Crystal  Symmetry  measured  Theory  Result
Ni3TeO6  R3  band gap 2.6 eV (single crystal, optical transmittance)  GW (G₀W₀@r2SCAN)  calculated E_g (direct) 2.82 eV; quasiparticle weight at the valence band maximum 0.69; quasiparticle weight at the conduction band minimum 0.80
CaVF5  P21/c  -  r2SCAN+U  mean atomic volume 14.2 Å^3/atom